Computed values

Hg4S3Se (P3m1) by r2SCAN -> volume 27 Å³ per atom
Cd5Hg2SeTe6 (Imm2) by PET-OMAD-S+D3(BJ) (machine-learned potential) (remark: without LO-TO splitting) -> highest zone-center phonon 189 cm⁻¹
Ga3InO6 (Cm), at 7.5 GPa by PBE -> lattice constant a 12.47 Å, lattice constant b 3.135 Å, lattice constant c 5.936 Å, density 6.173 g/cm³, mean distance to the nearest neighbour 1.887 Å, shortest distance from In to its first shell of neighbours 2.100 Å
AuCoMn2 (P4/mmm), +5.4% shear strain between [110] and [001] by PBEsol (remark: not the ground state) -> magnetic moment 2.2 μB per atom
Ge2InSbTe5 (P3m1) by rev-vdW-DF2 -> density of states within about 0.2 eV of the Fermi level 0.335 states/eV per atom
γ-HTi (P4_2/mmc), at 10 GPa by PBE -> density of states within about 0.2 eV of the Fermi level 0.558 states/eV per atom, mean Fermi velocity 2.579 10⁵ m/s
Al2C2HfTi3 (P3m1) by PBE -> density of states within about 0.2 eV of the Fermi level 0.349 states/eV per atom
NiPtSi2Zr (I-4m2) by PBE -> resistivity times mean free path, ρλ (in the basal plane) 12.60 10⁻¹⁶ Ω m², resistivity times mean free path, ρλ (along c) 7.941 10⁻¹⁶ Ω m², Poisson's ratio (Hill average) 0.338, longitudinal speed of sound in a polycrystal 5.412 km/s, transverse speed of sound in a polycrystal 2.680 km/s, elastic Debye temperature 362.6 K
LaLuMgS4 (I4mm) by vdW-DF-C09 -> hole mass (harmonic mean over directions) 0.738 m_e
Co3NiSi8 (C2/m), +1.6% biaxial strain in the (100) plane by PBE -> lattice constant a 12.47 Å, lattice constant b 3.855 Å, lattice constant c 6.675 Å, density 4.841 g/cm³, mean distance to the nearest neighbour 2.319 Å, shortest distance from Co to its first shell of neighbours 2.303 Å
HfO4Zr (P-4m2), -1.6% biaxial strain in the (001) plane by PBE -> energy relative to the unstrained cell 10.67 meV/atom, mean in-plane stress, positive in tension -9.216 GPa
vacancy-ordered double perovskite Cl6Rb2Te, -3.6% biaxial strain in the (001) plane, other dimensions held by PBE -> mean electronic relative permittivity 3.320, long-wavelength refractive index (mean over directions) 1.822, birefringence (extraordinary less ordinary index) -0.004; vs measured: unstrained Cl6Rb2Te (K2PtCl6 type, Fm-3m): refractive index = 1.867 (at 589 nm)
AgF12Mn3Rb2 (R-3m) by PBE+U -> formation energy -2.7 eV per atom
SbSn (P4/mmm) by PBEsol (remark: doubtful) -> mean Fermi velocity 11.38 10⁵ m/s
Cr3Mo2N6W (Cm), -3% uniaxial strain along [010], other dimensions held by PBEsol -> density of states within about 0.4 eV of the Fermi level 0.623 states/eV per atom, energy relative to the unstrained cell 17.25 meV/atom, uniaxial stress, positive in tension -20.92 GPa
CNNb2 (Pmmn) by r2SCAN -> density of states within about 0.2 eV of the Fermi level 0.397 states/eV per atom
cristobalite-type AlO4P (I-4) by PET-MAD-S 1.6 (machine-learned potential) -> volume 15 Å³ per atom; vs measured: AlO4P (P3221): volume = 12.88 Å³/atom (298 K, diffraction)
Al4Ni (C2/m) by EAM (force field) -> volume 14 Å³ per atom
H3TeCCl3 (P21/c), +1% uniaxial strain along [010] by PBEsol+D3 -> theoretical smallest direct gap 2.916 eV
C3Nb4Ta2 (P-3m1), +0.75% uniaxial strain along [1-100] by PBE (remark: doubtful) -> density of states within about 0.2 eV of the Fermi level 0.337 states/eV per atom
F8SnTi, isolated sheet, -1% biaxial strain in its plane by HSEsol -> ionization energy 12.5 eV
Co3GaN (Pm-3m) by PBEsol -> volume 10 Å³ per atom
WS2 (P-3m1) by GFN1-xTB (tight binding) -> volume 16 Å³ per atom; vs measured: WS2 (R3m): volume = 17.74 Å³/atom (diffraction)
AlIn (P4/mmm), +4.5% uniaxial strain along [001] by r2SCAN -> volume 21 Å³ per atom